YNaSSe in Cmm2, orthorhombic, on the lattice of YAgSSe / HSE06 / calculated lowest direct bandgap: 2.870 eV
C2BiO3 in C2/m, monoclinic, -1.6% biaxial strain in the (100) plane / LDA / calculated lowest direct bandgap: 2.294 eV
LuScO4 in Cm / PBEsol+SOC / calculated lowest direct bandgap: 3.454 eV
Li2CaMgBr4Cl2 in P1, triclinic, +2% uniaxial strain along [010] / HSE06 / calculated lowest direct bandgap: 5.785 eV
Al3PAs2 in P3m1, trigonal / HSE06 / calculated lowest direct bandgap: 2.514 eV / m_h* (harmonic average over directions): 0.362 m_0
ZnCd4S2Te3 in R3m, rhombohedral / HSE12 / calculated lowest direct bandgap: 1.200 eV
KMgPCl6 in P312, trigonal, +3.6% biaxial strain in the (10-10) plane, other dimensions held / HSE06 / calculated lowest direct bandgap: 4.218 eV
α-tin monosulfide, +1.5% biaxial strain in the (001) plane / SCAN+rVV10 / calculated lowest direct bandgap: 1.338 eV [experimental value: unstrained SnS (alpha-SnS, orthorhombic Pnma): smallest direct gap = 1.39 eV (single crystal, 27 K, spectroscopic ellipsometry)]
Ga2AlTe3 in C2/m, -2.4% uniaxial strain along [010] / r2SCAN0 / calculated lowest direct bandgap: 2.978 eV
MgGa2Se2Te2 in C2, monoclinic, +1% biaxial strain in the (100) plane / DD-RSH-CAM / calculated lowest direct bandgap: 2.575 eV
brownmillerite Sr2In2O5 in Ima2, +2.4% biaxial strain in the (100) plane, other dimensions held / DD-PBE0 / calculated lowest direct bandgap: 2.993 eV
Al2ZrO5 in Cmcm, orthorhombic / GW (G₀W₀@r2SCAN) / calculated lowest direct bandgap: 7.325 eV
R-phase bismuth ferrite, -3% biaxial strain in the (0001) plane / HSE06 / calculated lowest direct bandgap: 3.697 eV / maximum site-projected spin moment: 4.040 μB / E(ε) − E(0): 23.53 meV per atom / average in-plane stress (tensile positive): -10.40 GPa [experimental value: unstrained BiFeO3 (perovskite, R3c): ordered moment = 3.7 μB (for Fe, neutron diffraction)]
ordered BaSe0.75Te0.25 in I4/mmm, tetragonal / GLLB-SC / calculated lowest direct bandgap: 3.758 eV
CdBe2S2Se in Imm2, +1.6% uniaxial strain along [100], other dimensions held / LDA / calculated lowest direct bandgap: 1.883 eV
AgZnAsO4 in I-4, tetragonal, +0.75% biaxial strain in the (001) plane / HSE06 / calculated lowest direct bandgap: 3.447 eV
alpha-cristobalite silica, -0.5% biaxial strain in the (001) plane / r2SCAN / calculated lowest direct bandgap: 6.363 eV [experimental value: unstrained SiO2 (P42/mnm): optical gap = 8.75 eV (single crystal, 290 K, optical absorption threshold)]
ordered Ga0.875Al0.125S in P3m1, trigonal, -1% uniaxial strain along [11-20] / DD-RSH-CAM / calculated lowest direct bandgap: 3.370 eV
gallium oxide (Ga2O3) in Pbcn, orthorhombic, -1% biaxial strain in the (100) plane / DD-r2SCANH / calculated lowest direct bandgap: 5.702 eV [experimental value: unstrained Ga2O3 (β, C2/m): smallest direct gap = 4.9 eV (ARPES)]
BaY2ZnSe5 in I4/mcm, tetragonal, on the lattice of BaLa2ZnSe5 / PBEsol / calculated lowest direct bandgap: 0.617 eV
K2BaMo2O8 in R-3m, +2% uniaxial strain along [1-100], other dimensions held / BEEF-vdW / calculated lowest direct bandgap: 4.623 eV
NaGaIn2I6 in R-3, rhombohedral / DD-PBE0 / calculated lowest direct bandgap: 1.759 eV
ordered Mg0.75Zn0.25O in P3m1, trigonal, +1.5% biaxial strain in the (0001) plane, other dimensions held / PBE0 / calculated lowest direct bandgap: 4.463 eV
CsBa2F5 in I4/mmm, tetragonal / rev-vdW-DF2 / calculated lowest direct bandgap: 5.985 eV
Ti2Pt2GeSi in R3m / HSE06 / calculated lowest direct bandgap: 2.019 eV
3R-YCuO2 / HSE06 / calculated lowest direct bandgap: 4.027 eV
NaInZrF6 in P312, trigonal, on the lattice of NaInTiF6 / HSE06 / calculated lowest direct bandgap: 5.491 eV
MgLa2SnO6 in R-3, rhombohedral, +0.8% uniaxial strain along [0001] / HSE06 / calculated lowest direct bandgap: 6.165 eV / E(ε) − E(0): 0.538 meV per atom / longitudinal stress in uniaxial tension (+) or compression (−): 1.675 GPa
ordered Sn0.2Si0.8C in R3m, rhombohedral / HSE06 / calculated lowest direct bandgap: 2.989 eV
LiAg2Al3O6 in C2/m, monoclinic / optB88-vdW / calculated lowest direct bandgap: 2.179 eV
Al3NP2 in P-4m2, +3% uniaxial strain along [001] / r2SCANh / calculated lowest direct bandgap: 1.061 eV / E(ε) − E(0): 4.304 meV per atom / longitudinal stress in uniaxial tension (+) or compression (−): 2.993 GPa
SiSn in Pnnm / HSE06 / calculated lowest direct bandgap: 0.724 eV